Simulation summary

## Mg2V2O7 (space group P-1)
HSE06 results
theoretical Eg (direct): 4.340 eV

## CaZn2Se3 (space group P3m1)
r²SCAN results
theoretical Eg (direct): 1.872 eV

## In3GaAl3P7 (space group R3m)
PBE0-1/3+SOC results
theoretical Eg (direct): 3.004 eV

## CsSrBiBr6 (space group P312)
HISS results
theoretical Eg (direct): 4.818 eV

## B3 BeS, biaxially strained by +2% in the (110) plane, cell otherwise fixed
mBEEF results
theoretical Eg (direct): 6.162 eV

## InAl3Sb4 (space group P3m1), biaxially strained by +3% in the (11-20) plane, cell otherwise fixed
PBE0 results
theoretical Eg (direct): 1.578 eV
E_strain: 21.15 meV atom⁻¹
average in-plane stress (σxx + σyy)/2 (tensile > 0): 3.462 GPa

## BiSb (space group R3m)
TM results
remark: doubtful: the gap is so narrow that the bands may be crossed or inverted
theoretical Eg (direct): 0.411 eV

## KRhSe2 (space group R3m), biaxially strained by +3% in the (0001) plane, cell otherwise fixed
HSE06 results
theoretical Eg (direct): 1.774 eV
E_strain: 19.76 meV atom⁻¹
average in-plane stress (σxx + σyy)/2 (tensile > 0): 4.343 GPa

## MgIn2GeN4 (space group I-42m)
RS-DDH results
theoretical Eg (direct): 2.088 eV

## SnGeO4 (space group Cmmm), +3% biaxial strain in the (001) plane, other dimensions held
PBEsol results
theoretical Eg (direct): 0.396 eV

## BaSrMgWO6 (space group F-43m), pressure: 5 GPa
PBEsol results
theoretical Eg (direct): 2.957 eV

## CdHg5S2Se4 (space group P1), (001) in-plane biaxial strain of -1%
CAM-B3LYP results
theoretical Eg (direct): 2.470 eV

## Ba3ZnN2O (space group P4/mmm)
HLE17 results
theoretical Eg (direct): 1.212 eV

## MgZnSSe (space group Pmm2), (001) in-plane biaxial strain of +1%
HSE12 results
theoretical Eg (direct): 3.502 eV
E_strain: 0.748 meV atom⁻¹
average in-plane stress (σxx + σyy)/2 (tensile > 0): 0.667 GPa

## In2Al2AsSb3 (space group R3m)
LAK results
remark: doubtful: the gap is so narrow that the bands may be crossed or inverted
theoretical Eg (direct): 0.046 eV

## Rb2Na2SeTe (space group P4mm)
MS-PBEl results
theoretical Eg (direct): 2.467 eV

## SiP (space group R3m), +3% [1-100] uniaxial strain, lateral dimensions fixed
M06-SX results
theoretical Eg (direct): 2.397 eV
experimental value: unstrained SiP (Cmc21): band gap = 1.71 eV

## SrHOI (space group P63mc)
N12-SX results
theoretical Eg (direct): 4.707 eV

## LiMgRhH6 (space group F-43m)
TPSSh results
theoretical Eg (direct): 4.647 eV

## Li2Ga2Se3Te (space group C2), (010) in-plane biaxial strain of +2%
DD-r2SCANH+SOC results
theoretical Eg (direct): 3.209 eV

## RbNaNb2O6 (space group Pm)
HSE06 results
remark: doubtful: the cell's symmetry or starting geometry may have kept it from a lower structure
theoretical Eg (direct): 3.482 eV

## Al3N2P (space group P31m), in the Ga3N2P lattice
vdW-DF-cx results
theoretical Eg (direct): 1.273 eV

## CdAlSbTe (space group R3m), in the CdAlBiTe lattice
r²SCAN results
theoretical Eg (direct): 1.163 eV

## Zn3V2O8 (space group P-1)
GW (G₀W₀@HSE06) results
theoretical Eg (direct): 5.375 eV
experimental value: Zn3V2O8 (Cmce): band gap = 2.96 eV (powder, UV-vis absorption edge with integrating sphere)